- magnesium scandium selenide spinel: HSE06, with r2SCAN's spin-orbit correction calculated absorber band gap in the cell 1.90 eV; vs expt.: band gap 2.3 eV (powder, optical absorption)
- Al₄GeO₈ (C2/m, no. 12): derived from VASP (r2SCAN) and from the RPA on formation and cohesion (on r2SCAN's orbitals) ΔEf(RPA) − ΔEf(DFT) -0.073 eV atom⁻¹
- Pb₆S₅ (lead sulfide) (C2/m, no. 12): r2SCAN+rVV10 mass density 7.76 g cm⁻³, energy relative to competing phases 100 meV atom⁻¹, cohesive energy of the solid 3.58 eV atom⁻¹, DOS at EF 0.05 per eV per atom
- Sc₃TiO₆ (scandium titanium oxide) (R3, no. 146): r2SCAN calculated minimum direct energy gap 0.57 eV
- Ni2Zn11 (I-43m): r2SCAN enthalpy of formation -0.17 eV atom⁻¹
- FePd₁₀B₃ (iron palladium boride) (Fm-3m, no. 225): r2SCAN volume per atom 13.3 Å3/atom
- MnP-type platinum monogermanide (Pnma, no. 62): r2SCAN enthalpy of formation -0.47 eV atom⁻¹; vs expt.: formation enthalpy -91 kJ/mol (by direct synthesis calorimetry)
- PbB₂Se₄ (P2₁/c, no. 14): G0W0 with the Wannier-Mott model (from r2SCAN) (remark: with the binding by the Wannier-Mott model) calculated G0W0+BSE optical gap 2.22 eV, lowest G₀W₀-BSE excitation energy at Q = 0 2.24 eV
- Hg₂Ru₂O₇ (mercury ruthenium oxide) (Fd-3m, no. 227): r2SCAN volume per atom 12.2 Å3/atom; vs expt.: volume 12.06 Å³/atom (293 K, diffraction)
- Li2CaSiO4 (I-42m): r2SCAN net magnetic moment μ 0.00 μ_B/atom
- double perovskite MoCaSr₂O₆, (11-1) surface: r2SCAN specific surface energy 1.04 J m-2
- G-phase Co₁₆Nb₆Ge₇: r2SCAN bulk modulus B0 208 GPa